According to SevenNet-0 (machine-learned potential), Zn3Mg2S4Te [R3m] ((0001) biaxial strain, ε = +0.75%) (remark: without LO-TO splitting) has a highest optical phonon frequency at Γ of 370 1/cm.
According to PBEsol, HfPdCu [P4/nmm] has a bulk modulus B_0 of 162 GPa.
At the LDA level, ScCsO2 [P63/mmc] shows a lowest optical-branch frequency at the BZ center (negative for an imaginary mode) of 51.58 1/cm, a mean electronic dielectric constant ε_∞ of 4.708, a static refractive index n(0) averaged over directions of 2.170 and a birefringence n_∥ − n_⊥ relative to the optic axis of -0.095.
At the r²SCAN level, GaAlTl2S4 [I-42m] shows a D(E) averaged from about 0.2 eV below to about 0.2 eV above E_F of 0.092 states/eV per atom.
According to MACE-MPA-0 (machine-learned potential), Cd2Li2BrCl5 [P1] has a formation energy per atom of -1.44 eV atom⁻¹.
According to LDA, Nb2N [P63/mmc] has a D(E) averaged from about 0.2 eV below to about 0.2 eV above E_F of 0.506 states/eV per atom.
When PbMgF6 (R-3) is measured, the volume is 13.88 Å³/atom (diffraction). At the r²SCAN level, PbMgF6 [Fm-3m] shows a V/N of 16.4 Å³ per atom.
According to PET-OMat-S (machine-learned potential), Re4S4Te3Se [R3m] (+1% (0001) biaxial strain, out-of-plane dimension fixed) has an E_strained − E_unstrained of 2.609 meV/atom and a direction-averaged in-plane stress σ_ip (positive for tension) of 1.867 GPa.
According to r²SCAN, MgCdAl4O8 [F-43m] has a calculated density of 4.420 g/cm^3, an average nearest-neighbour interatomic distance of 1.939 angstrom, a lattice parameter a of 8.242 angstrom, a mean nearest-neighbour (NN) distance of cadmium for a coordination number of 4 of 2.069 angstrom and a mean nearest-neighbour (NN) distance of magnesium for a coordination number of 4 of 1.987 angstrom.
According to HSE06, RaLi2GeSe4 [I-42m] (+1.6% (001) biaxial strain, out-of-plane dimension fixed) (remark: without LO-TO splitting) has a highest optical phonon frequency at Γ of 283 1/cm.
According to LDA, Ti3ZnGa3Ge2 [P-62m] has a D(E) averaged from about 0.2 eV below to about 0.2 eV above E_F of 0.601 states/eV per atom.
According to r²SCAN, InSc2CdN [P4/mmm] has a (ρλ)_c of 23.64 10⁻¹⁶ Ω m².
According to WC, Cr3Si-type Nb3Si has a D(E) averaged from about 0.2 eV below to about 0.2 eV above E_F of 1.337 states/eV per atom.
At the PBEsol level, AlTaB4 [P6/mmm] (remark: without LO-TO splitting) shows a highest optical phonon frequency at Γ of 970 1/cm.
At the PBEsol level, Co4Zr3Ge4 [Immm] ((001) biaxial strain, ε = -2.4%) shows a D(E) averaged from about 0.4 eV below to about 0.4 eV above E_F of 0.689 states/eV per atom, an E_strained − E_unstrained of 19.59 meV/atom and a direction-averaged in-plane stress σ_ip (positive for tension) of -9.500 GPa.
According to rVV10, Bi3AsSe3Te3 [R3m] has a V/N of 31.3 Å³ per atom.